Zr2S (P63/mmc), -1.5% uniaxial strain along [0001] by HSEsol (remark: without LO-TO splitting) → top zone-centre optical mode 349 cm⁻¹
CuTiZr2 (P4/mmm, No. 123) by SCAN → average DOS within approximately ±0.2 eV of the Fermi level 0.765 states/eV per atom, average Fermi velocity 2.990 10⁵ m/s
diamond (carbon), +1.2% uniaxial strain along [111] by r2SCAN+D4 (remark: without LO-TO splitting) → top zone-centre optical mode 1327 cm⁻¹; vs lab value: unstrained C (diamond, Fd-3m): highest zone-centre phonon 1332 cm⁻¹ (single crystal, Raman)
GaZn2Co6V3 (Immm, No. 71) by r²SCAN → net magnetic moment μ 0.3 μB per atom
NbZrHf2N4 (Pmmm, No. 47) by HSE → calculated bandgap energy 0.0 eV
carbon disulfide (R-3c, No. 167), at 4 GPa by r2SCAN+D3(BJ) → relative volume variation -23.45 %
SnCdCu2Se2Te2 (Fmm2, No. 42) by DFT-LDA → average DOS within approximately ±0.4 eV of the Fermi level 0.145 states/eV per atom
Ta2Ca4O9 (P63/m, No. 176) by r2SCANh+SOC → calculated direct band gap 6.061 eV
CdFrCl3 (Pm-3m, No. 221) by PBEsol+D3(BJ)+SOC → bulk modulus 40 GPa
ZnRb2GeTe4 (I-42m, No. 121) by HSE (remark: without LO-TO splitting) → top zone-centre optical mode 240 cm⁻¹
InBi3S6 (R3m, No. 160), +1.5% biaxial strain in the (0001) plane by r2SCAN+D3(BJ) → volume per atom 26 Å³ per atom
InRhZr4 (P4/mmm, No. 123) by MACE-MPA-0 (machine-learned potential) → lowest ω_opt(Γ) (< 0 if imaginary) 75.00 cm⁻¹
W3TaSi8 (P4/mmm) by PET-OMAD-S (machine-learned potential) → lowest ω_opt(Γ) (< 0 if imaginary) 82.96 cm⁻¹
Bi2Zn4IBr (I-4, No. 82) by GGA-PBEsol (remark: doubtful: the gap is so narrow that the bands may be crossed or inverted) → calculated bandgap energy 0.0 eV
aluminum tetraoxycarbide (Cmc21, No. 36), +1.5% uniaxial strain along [001] by HSE → lattice parameter a 5.715 Å, length of lattice vector b 8.505 Å, cell length c 9.233 Å, density 2.722 g/cm³, ⟨d_NN⟩ 1.801 Å, minimum first-shell coordination distance d_min of C 1.905 Å; vs lab value: Al4CO4 (Cmc21): a = 5.76, b = 8.537, c = 9.121 Å (diffraction, on the paper's own axes)
Ba4Li3AgP4 (Imm2) by GGA-PBEsol → lowest ω_opt(Γ) (< 0 if imaginary) 63.98 cm⁻¹
Al2Se5 (I4/m, No. 87), +1% uniaxial strain along [100] by GW (G₀W₀@HSE06) → calculated bandgap energy 2.8 eV
Ca2Zn2SiAl (P-6m2, No. 187) by GGA-PBEsol → density 3.550 g/cm³, ⟨d_NN⟩ 2.717 Å, lattice parameter a 4.343 Å, cell length c 7.618 Å, avg. NN distance at the Al site (3 neighbors) 2.507 Å
CsCl-type ruthenium aluminide, +1.5% biaxial strain in the (110) plane by vdW-DF3-opt2 (remark: without LO-TO splitting) → top zone-centre optical mode 318 cm⁻¹
SnPb4S3Se2 (Imm2, No. 44) by TASK (remark: doubtful) → average electron effective mass 0.19 m_0
GaAl2Zn6V3 (C2/m, No. 12), -2.25% biaxial strain in the (001) plane, other dimensions held by PBEsol+DMFT → maximum long-time d-shell magnetic moment in the paramagnetic phase 0.285 Bohr magnetons, highest instantaneous on-site magnetic moment of the d electrons 1.927 Bohr magnetons, m*/m_band 1.297
Al3GaN2As2 (Amm2) by vdW-DF-cx → calculated bandgap energy 0.0 eV
Al2CoFe5V4 (I4/mmm, No. 139) by GGA-PBEsol → average DOS within approximately ±0.4 eV of the Fermi level 0.881 states/eV per atom, spin polarisation near the Fermi level 25.93 %, shear modulus (VRH average) 115.1 GPa, Hill-averaged Young's modulus 295.9 GPa, highest phonon frequency at q = 0 for the cell used in the calculation 388.1 cm⁻¹, largest local magnetic moment (spin contribution) 1.272 Bohr magnetons
AlInO2Cl2 (Pmm2) by r2SCAN+D3(BJ) → volume per atom 17 Å³ per atom
RuTi5 (Cmmm, No. 65), +3% uniaxial strain along [100], other dimensions held by r²SCAN → ⟨d_NN⟩ 2.682 Å, minimum first-shell coordination distance d_min of Ru 2.540 Å, longest Ru–X distance (X = first-shell neighbor) 2.796 Å
BiBa2I (R-3m, No. 166) by DFT-LDA → average electron effective mass 0.31 m_0
Cs3Ag2Cl2Br3 (I4/mmm) by HSE → calculated direct band gap 3.910 eV
In2TlKF4 (Pm, No. 6) by GGA-PBEsol (remark: doubtful) → mean electronic dielectric constant ε_∞ 6.290, zero-frequency electronic refractive index (directional average) 2.508
Ag3SbTe4 (C2/m, No. 12) by HSE12 → volume per atom 27 Å³ per atom
CuSr2O2Br (R-3m, No. 166) by HSE → calculated bandgap energy 4.2 eV
In2Zn2FePdTi2 (P-4m2, No. 115) by PBEsol+SOC → average DOS within approximately ±0.2 eV of the Fermi level 0.395 states/eV per atom, largest local magnetic moment (spin contribution) 1.791 Bohr magnetons, highest atom-resolved orbital moment m_L in absolute value 0.052 Bohr magnetons
Heusler AlFe2Ti by PET-OMat-S (machine-learned potential) → formation energy from the elements -0.5 eV atom⁻¹